hexagonal NiS by HSE06 hybrid DFT → elastic tensor component C33 184 GPa, elastic tensor component C44 45.9 GPa, elastic tensor component C66 55.6 GPa
η-Ni3Ti by BEEF-vdW → elastic tensor component C33 348 GPa, elastic tensor component C44 80.4 GPa, elastic tensor component C66 98.1 GPa
cubic ZnTe by LAK → elastic tensor component C33 66.9 GPa, elastic tensor component C44 33.7 GPa, elastic tensor component C66 33.7 GPa [experiment: C44 = 30.8 GPa (cubic)]
Ca4Al6WO16 (I-43m) by revTPSS → elastic tensor component C33 108 GPa, elastic tensor component C44 53.5 GPa, elastic tensor component C66 53.5 GPa
scheelite GdLiF4 by HSEsol → elastic tensor component C33 165 GPa, elastic tensor component C44 39.9 GPa, elastic tensor component C66 26.2 GPa
AlB2-type TaB2 (P6/mmm) by HSE06 hybrid DFT → elastic tensor component C33 494 GPa, elastic tensor component C44 230 GPa, elastic tensor component C66 250 GPa
scheelite-type MoBaO4 (I41/a) by revPBE → elastic tensor component C33 66.8 GPa, elastic tensor component C44 21.2 GPa, elastic tensor component C66 21.7 GPa
Ni3Si (Pm-3m) by optB86b-vdW → elastic tensor component C33 322 GPa, elastic tensor component C44 135 GPa, elastic tensor component C66 135 GPa
GdAl2 (Fd-3m) by PBE0 → elastic tensor component C33 183 GPa, elastic tensor component C44 63.3 GPa, elastic tensor component C66 63.3 GPa [experiment: C44 = 64.61 GPa (4 K, measured elastic constants)]
neighborite (MgNaF3) by BLYP → elastic tensor component C33 116 GPa, elastic tensor component C44 37.9 GPa, elastic tensor component C66 40.7 GPa
RhSb3 (Im-3) by vdW-DF2 → elastic tensor component C33 129 GPa, elastic tensor component C44 36.9 GPa, elastic tensor component C66 36.9 GPa
perovskite SrGeO3 by rVV10 → elastic tensor component C33 270 GPa, elastic tensor component C44 134 GPa, elastic tensor component C66 134 GPa
Pd (Fm-3m) by vdW-DF2 → elastic tensor component C33 143 GPa, elastic tensor component C44 43.8 GPa, elastic tensor component C66 43.8 GPa [experiment: C44 = 71.6 GPa (fcc)]
spinel-type K2ZnC4N4 by r²SCAN0 → elastic tensor component C33 27.4 GPa, elastic tensor component C44 3.7 GPa, elastic tensor component C66 3.7 GPa
alpha-Ca by optB86b-vdW → elastic tensor component C33 22.5 GPa, elastic tensor component C44 12.2 GPa, elastic tensor component C66 12.2 GPa [experiment: C44 = 16.3 GPa (fcc, single crystal, 295 K)]
Ca3Cr2Si3O12 (Ia-3d) by PBE+U → elastic tensor component C33 274 GPa, elastic tensor component C44 76.5 GPa, elastic tensor component C66 76.5 GPa [experiment: C44 = 84 GPa (uvarovite, garnet, single crystal, 298 K)]
EuTiO3 (Pm-3m) by vdW-DF2 → elastic tensor component C33 297 GPa, elastic tensor component C44 92.2 GPa, elastic tensor component C66 92.2 GPa [experiment: C44 = 116.3 GPa (cubic perovskite, single crystal, 288 K, resonant ultrasound spectroscopy)]
C15 Cr2Zr (Fd-3m) by optB88-vdW → elastic tensor component C33 243 GPa, elastic tensor component C44 51.4 GPa, elastic tensor component C66 51.4 GPa
scheelite-type ZrGeO4 by r2SCAN meta-GGA → elastic tensor component C33 320 GPa, elastic tensor component C44 79.4 GPa, elastic tensor component C66 108 GPa
chalcopyrite GaCuS2 by DFT-LDA → elastic tensor component C33 131 GPa, elastic tensor component C44 56.8 GPa, elastic tensor component C66 57.4 GPa
cubic Hf3N4 by rVV10 → elastic tensor component C33 371 GPa, elastic tensor component C44 97.4 GPa, elastic tensor component C66 97.4 GPa
otavite (CdCO3) (R-3c) by rVV10 → elastic tensor component C33 98.2 GPa, elastic tensor component C44 34.4 GPa, elastic tensor component C66 43.4 GPa
catangasite (TaGa3Ca3Si2O14) by HSEsol → elastic tensor component C33 238 GPa, elastic tensor component C44 28.4 GPa, elastic tensor component C66 41.5 GPa [experiment: C33 = 218.3 GPa (4.2 K, ultrasonic pulse-echo), C44 = 41.7 GPa (296 K, at constant electric field), C66 = 38.3 GPa (4.2 K, ultrasonic pulse-echo)]
AlNb4C3 (P63/mmc) by r²SCAN+D4 → elastic tensor component C33 367 GPa, elastic tensor component C44 171 GPa, elastic tensor component C66 159 GPa